Calculated properties

According to DFT-HSE06, tetragonal CaTiO3 (I4/mcm, #140) (uniaxial [001] strain of -1.5%) has a calculated band gap of 3.81 eV. As measured, unstrained CaTiO3 (Pnma) has a band gap of 3.24 eV (powder, diffuse reflectance).
According to DFT-PBEsol, Cu3Ag3In2 (R-3m, #166) (remark: doubtful: the k-mesh, or the interpolation on it, may be too coarse) has a density of states within about 0.2 eV of the Fermi level of 0.303 states/eV per atom.
At the SevenNet-0 (machine-learned potential) level, Mo3Ni2AgAl15 (Cm, #8) shows a lowest optical phonon at the zone centre (negative if imaginary) of 29.45 cm⁻¹.
According to DFT-HSE06, TiPt2Se5Te (P3m1, #156) has a calculated band gap of 0.00 eV.
At the DFT-PBEsol level, CdSnCl6 (P312, #149) shows a lowest optical phonon at the zone centre (negative if imaginary) of 45.85 cm⁻¹, a mean electronic relative permittivity of 4.254 and a long-wavelength refractive index (mean over directions) of 2.062.
According to DFT-PBEsol, Fe3Ni7 (C2/m, #12) has a density of states within about 0.2 eV of the Fermi level of 0.845 states/eV per atom, a spin polarisation near the Fermi level of -61.32 % and a largest spin moment on one atom of 2.827 μB.
At the DFT-r2SCAN level, K3LuH2F4 (C2/m) (on the lattice of K3ScH2F4) shows a calculated smallest direct gap of 4.913 eV.
At the MACE-MPA-0 (machine-learned potential) level, tetragonal LaVO4 (I41/amd) shows a volume of 15.6 Å³ per atom. Measurements on LaVO4 (P21/c) find a volume of 13.91 Å³/atom (diffraction).
According to DFT-PBEsol, SrCuTeO6 (P-31m, #162) has a formation energy of -1.13 eV per atom.
According to LMBJ, Rb5AgAs2 (R-3m, #166) has a calculated band gap of 1.72 eV.
At the r2SCAN+rVV10 level, Bi2GaSbTe6 (P1, #1) shows a density of 6.801 g/cm³, a mean distance to the nearest neighbour of 2.849 Å, a lattice constant a of 8.487 Å, a lattice constant b of 8.575 Å and a lattice constant c of 11.36 Å.
According to DFT-PBEsol, LiZrPdIn (P4/nmm, #129) has a density of states within about 0.2 eV of the Fermi level of 0.431 states/eV per atom.
At the DFT-r2SCAN level, Na2AlH5 (P4/mmm, #123) shows a lattice constant a of 5.339 Å, a lattice constant c of 3.384 Å, a density of 1.343 g/cm³ and a mean distance to the nearest neighbour of 1.923 Å.
According to DFT (LDA), Cs2HfClBr5 (I4mm) (remark: doubtful) has an electron effective mass of 1.46 electron masses.
At the vdW-DF-cx level, CdCuMg2O4 (Pmm2, #25) shows a magnetic moment of 0.00 μB per atom.
At the OFR2 level, Nb2WCo4Ag (Pmmm, #47) (uniaxial [100] strain of -3%) shows a density of states within about 0.2 eV of the Fermi level of 0.920 states/eV per atom.